Simulation summary

According to RPBE, Zr<sub>5</sub>Sn<sub>3</sub> (No. 193) has a volume of 23.4 Å³/atom. According to vdW-DF3-opt2, sursassite Mn<sub>2</sub>Al<sub>3</sub>Si<sub>3</sub>O<sub>11</sub>(OH)<sub>3</sub> has a volume of 9.2 Å³/atom. In the lab, Mn2Al3Si3O11(OH)3 (P21/m) shows a volume of 9.33 Å³/atom (diffraction). At the vdW-DF3-opt2 level, Rh<sub>2</sub>O<sub>3</sub> (dirhodium trioxide) (No. 167) shows a volume of 10.6 Å³/atom. At the BLYP level, La3CuO2S3 (Pnma) shows a volume of 20.6 Å³/atom. In the lab, La3CuO2S3 (Pnma) shows a volume of 19.20 Å³/atom (diffraction).